Calculated properties

Mg₂GeO₄ [Pbam, #55]
functional: r²SCAN
remark: doubtful: this method may have relaxed the cell to another structure than the given one
cell volume per atom: 9.5 Å^3/atom
observed: Mg2GeO4 (Fd-3m): volume = 10.01 Å³/atom (diffraction)

MoNbHf₄C₂N₄ [P1, #1]
functional: HSE
cell volume per atom: 11.3 Å^3/atom

C11b MoGe₂
functional: PET-OMAD-S (machine-learned potential)
cell volume per atom: 14.8 Å^3/atom
observed: MoGe2 (Pnma): volume = 15.65 Å³/atom (diffraction)

CrNb₂TaN₂ [P4/nmm, #129]
functional: r²SCAN
cell volume per atom: 12.2 Å^3/atom